Computed values

2H-WSe2 (P63/mmc), neutral W-on-Se antisite, 24-atom cell / r²SCAN+rVV10 / calculated largest Eg near the Fermi energy: 0.573 eV / calculated energy separation between the highest filled and lowest empty states: 0.000 eV; vs experiment: undoped WSe2 (layer-type, P63/mmc): band gap 1.2 eV
MgNiO2 (R-3m) / LDA / calculated largest Eg near the Fermi energy: 0.699 eV / calculated energy separation between the highest filled and lowest empty states: 0.699 eV
boron nitride (BN) (Fmm2) / LDA / calculated largest Eg near the Fermi energy: 3.222 eV / calculated energy separation between the highest filled and lowest empty states: 3.222 eV; vs experiment: BN (phase not stated): band gap 6.4 eV (300 K, indirect)
aluminium arsenide (AlAs) / PBE0@PBE / calculated largest Eg near the Fermi energy: 3.113 eV / calculated energy separation between the highest filled and lowest empty states: 3.113 eV; vs experiment: band gap 2.16 eV (cubic, indirect)
wurtzite magnesium monoxide, neutral interstitial O, 36-atom host supercell / PBE0 / calculated largest Eg near the Fermi energy: 5.806 eV / calculated energy separation between the highest filled and lowest empty states: 5.806 eV; vs experiment: undoped MgO (rock salt, Fm-3m): band gap 7.83 eV
θ-aluminium oxide (C2/m), neutral Al vacancy defect (4-fold site), 30-atom host supercell / PBE0@PBE / calculated largest Eg near the Fermi energy: 4.090 eV / calculated energy separation between the highest filled and lowest empty states: 1.984 eV / net spin magnetization integrated over the cell: 3 Bohr magnetons / maximum spin magnetic moment on a single atom: 0.468 Bohr magnetons; vs experiment: undoped Al2O3 (θ, C2/m): band gap 7.4 eV
β-trisilicon tetranitride (P6_3/m), C-for-N substitution (site 2 of 2), 12.5% C doping / r2SCAN / calculated largest Eg near the Fermi energy: 2.575 eV / calculated energy separation between the highest filled and lowest empty states: 0.940 eV; vs experiment: undoped Si3N4 (cubic spinel, Fd-3m): band gap 4.8 eV (powder, soft X-ray absorption and emission spectroscopy)
antimony sulfide bromide (SbSBr) (Pnma), Pb-for-Sb substitution, 12.5% Pb doping / HSE06+D3(BJ) / calculated largest Eg near the Fermi energy: 2.033 eV / calculated energy separation between the highest filled and lowest empty states: 0.000 eV / net spin magnetization integrated over the cell: 0.994 Bohr magnetons / maximum spin magnetic moment on a single atom: 0.142 Bohr magnetons; vs experiment: undoped SbSBr (Pnma): band gap 2.22 eV
WSSe (P-6m2), neutral S vacancy (site 2 of 2), 48-atom cell / vdW-DF-C09 / calculated largest Eg near the Fermi energy: 0.249 eV / calculated energy separation between the highest filled and lowest empty states: 0.249 eV; vs experiment: WSSe (P3m1): optical gap 1.89 eV (film, 1 layer, 4 K, reflectance contrast and photoluminescence)
KNaSbNbO6 (F-43m), neutral Na vacancy defect, 40-atom host supercell / PBE / calculated largest Eg near the Fermi energy: 2.234 eV / calculated energy separation between the highest filled and lowest empty states: 0.000 eV
Mg2Zn3O5 (R3m), neutral O vacancy (site 2 of 5), 30-atom cell / HSE06@PBE / calculated largest Eg near the Fermi energy: 1.640 eV / calculated energy separation between the highest filled and lowest empty states: 1.640 eV; vs experiment: Zn0.6Mg0.4O (alloy, wurtzite, P63mc): optical gap 4.35 eV (film, 298 K, direct-gap plot, excitonic edge, barrier layer, optical transmittance)
alpha-lanthanum disulphide (P2_1/c), Sb-for-S substitution (next to 5 La), site fraction 1/16 / HSE06 / calculated largest Eg near the Fermi energy: 0.852 eV / calculated energy separation between the highest filled and lowest empty states: 0.852 eV / net spin magnetization integrated over the cell: 0.999 Bohr magnetons / maximum spin magnetic moment on a single atom: 0.317 Bohr magnetons
PbSi4C5 (I-4) / GFN1-xTB (tight binding) / calculated largest Eg near the Fermi energy: 2.242 eV / calculated energy separation between the highest filled and lowest empty states: 2.242 eV
C, Si substituting for C in a sheet, under +3.2% of biaxial strain in its plane, 1 in 32 / HSE03 / calculated largest Eg near the Fermi energy: 0.280 eV / calculated energy separation between the highest filled and lowest empty states: 0.280 eV
InGa2AlO6 (R3), Cd-for-Al substitution, site fraction 1/4 / PBEsol+D3 / calculated largest Eg near the Fermi energy: 1.685 eV / calculated energy separation between the highest filled and lowest empty states: 0.000 eV
lithium chromate(V) (Li3CrO4) (Pmn2_1), F-for-O substitution (site 2 of 3), 12.5% F doping / r²SCANh / calculated largest Eg near the Fermi energy: 1.493 eV / calculated energy separation between the highest filled and lowest empty states: 1.404 eV / net spin magnetization integrated over the cell: 3 Bohr magnetons / maximum spin magnetic moment on a single atom: 1.827 Bohr magnetons
cubic strontium titanium oxide (Pm-3m), N-for-O substitution, site fraction 1/24 / PBEsol / calculated largest Eg near the Fermi energy: 1.235 eV / calculated energy separation between the highest filled and lowest empty states: 0.000 eV; vs experiment: undoped SrTiO3 (perovskite, Pm-3m): band gap 3.25 eV (ellipsometry)
spinel cadmium aluminum sulfide / HSE06 / calculated largest Eg near the Fermi energy: 3.553 eV / calculated energy separation between the highest filled and lowest empty states: 3.553 eV; vs experiment: CdAl2S4 (I-4): band gap 3.82 eV (single crystal, 295 K, transmittance and reflectance)
Al2TeSe, two-dimensional crystal / HSEsol / calculated largest Eg near the Fermi energy: 2.347 eV / calculated energy separation between the highest filled and lowest empty states: 2.347 eV
InAlSb2 (P3m1) / HSE06@PBE / calculated largest Eg near the Fermi energy: 1.022 eV / calculated energy separation between the highest filled and lowest empty states: 1.022 eV
Ge2STe (Cm), in-plane biaxial strain of -2%, (100) orientation ({0001} in the parent hexagonal cell) / LAK / calculated largest Eg near the Fermi energy: 0.428 eV / calculated energy separation between the highest filled and lowest empty states: 0.428 eV
Al2AsP (P-4m2), Sn-for-P substitution, site fraction 1/8 / PBEsol / calculated largest Eg near the Fermi energy: 0.588 eV / calculated energy separation between the highest filled and lowest empty states: 0.000 eV
InGa3Al2N6 (Cm), neutral antisite N on the Al sublattice (site 1 of 2), 36-atom host supercell / PBE / calculated largest Eg near the Fermi energy: 0.988 eV / calculated energy separation between the highest filled and lowest empty states: 0.988 eV
SnSiC2 (P3m1), Al-for-Sn substitution (site 1 of 3), site fraction 1/9 / PBEsol / calculated largest Eg near the Fermi energy: 0.704 eV / calculated energy separation between the highest filled and lowest empty states: 0.000 eV
SnZnSe2 (R3m), neutral Sn vacancy, 28-atom cell / PBE+D3 / calculated largest Eg near the Fermi energy: 0.642 eV / calculated energy separation between the highest filled and lowest empty states: 0.000 eV
laitakarite (Bi4Se3), Br-for-Se substitution (6-fold site), doped at 1 in 12, biaxially strained by +0.8% in the (0001) plane / r²SCAN+D4 / calculated largest Eg near the Fermi energy: 0.232 eV / calculated energy separation between the highest filled and lowest empty states: 0.000 eV
NaH2AlCO5 (Imma), N-for-O substitution (site 2 of 3), site fraction 1/20 / PBE / calculated largest Eg near the Fermi energy: 3.775 eV / calculated energy separation between the highest filled and lowest empty states: 1.063 eV
Mg2Cd3Te5 (Cm) / r2SCAN / calculated largest Eg near the Fermi energy: 1.649 eV / calculated energy separation between the highest filled and lowest empty states: 1.649 eV; vs experiment: Cd0.6Mg0.4Te (alloy, F-43m): band gap 2.35 eV (film, 5 K)
trinickel tellurate (Ni3TeO6) (R3), Cl-for-O substitution (site 2 of 2), site fraction 1/24 / HSEsol (remark: not the ground state) / calculated largest Eg near the Fermi energy: 1.149 eV / calculated energy separation between the highest filled and lowest empty states: 0.398 eV / net spin magnetization integrated over the cell: 23 Bohr magnetons / maximum spin magnetic moment on a single atom: 1.697 Bohr magnetons; vs experiment: Ni3TeO6 (R3): optical gap 2.6 eV (roughly, the onset of strong interband transitions, at 4.2 and 300 K, from optical transmittance, on a single crystal)
Al5PAs4 (R3m), neutral interstitial P, 30-atom host supercell / HSEsol (remark: doubtful) / calculated largest Eg near the Fermi energy: 0.798 eV / net spin magnetization integrated over the cell: 0.000 Bohr magnetons / maximum spin magnetic moment on a single atom: 0.000 Bohr magnetons
HfZr3O8 (Amm2), neutral O vacancy (site 2 of 6), 24-atom cell / PBE / calculated largest Eg near the Fermi energy: 2.748 eV / calculated energy separation between the highest filled and lowest empty states: 1.100 eV
Ruddlesden–Popper Sr3Ti2O7 / HSE06 / calculated largest Eg near the Fermi energy: 3.427 eV / calculated energy separation between the highest filled and lowest empty states: 3.427 eV; vs experiment: band gap 3.2 eV (layered perovskite)